Computed values

In the lab, K2Mn(SO4)2·2H2O (P-1) shows a volume of 11.94 Å³/atom (diffraction). K2Mn(SO4)2·2H2O (#2) was studied in MS2, where its V/N equals 12.0 Å³/atom.
Measurements on CuSCN (Pbca) find a volume of 16.53 Å³/atom (diffraction). Within r2SCAN meta-GGA, alpha-CuSCN is found to have a V/N of 16.2 Å³/atom.